{"formula": "B1 ClRb", "xc": "DFT (PBEsol)", "K_0 [GPa]": 16, "measured": "bulk modulus = 16.3 GPa (295 K, average of room-temperature measurements in Landolt-Börnstein)"}
{"formula": "rock-salt IK", "xc": "r²SCAN+rVV10, at 300 K with vibrations", "mean atomic volume [Å3/atom]": 44.4, "measured": "volume = 44.09 Å³/atom (diffraction)"}
{"formula": "rock-salt EuS", "xc": "r²SCAN0", "remark": "without LO-TO splitting", "highest Γ-point phonon frequency [cm⁻¹]": 175, "measured": "zone-centre TO phonon = 186.5 cm⁻¹ (cubic, 2 K, IR measurement)"}
{"formula": "triclinic O11Pb2Se2V2", "sg": "P-1, #2", "xc": "revPBE+D3", "remark": "D3 may have made this false", "a [angstrom]": 6.920, "length of lattice vector b [angstrom]": 7.274, "lattice parameter c [angstrom]": 9.983, "α [°]": 96.55, "unit-cell angle β [°]": 92.39, "angle between the a and b axes [°]": 95.11}
{"formula": "Re2P", "sg": "Pnma", "xc": "revTPSS", "a [angstrom]": 5.528, "length of lattice vector b [angstrom]": 2.918, "lattice parameter c [angstrom]": 9.980, "measured": "a = 5.54, b = 2.939, c = 10.04 Å (diffraction, on the paper's own axes)"}
{"formula": "cubic Lu2O3", "xc": "r²SCAN+D3", "calculated energy band gap [eV]": 4.11, "measured": "band gap = 5.8 eV (cubic)"}
{"formula": "Ga2O4Zn spinel", "xc": "DFT (r2SCAN)", "C44 [GPa]": 117, "C66 [GPa]": 117}
{"formula": "EuMnO3", "sg": "Pnma", "xc": "r²SCAN+D3", "a [angstrom]": 5.401, "length of lattice vector b [angstrom]": 7.660, "lattice parameter c [angstrom]": 5.389, "measured": "a = 5.866, b = 7.448, c = 5.34 Å (diffraction, on the paper's own axes)"}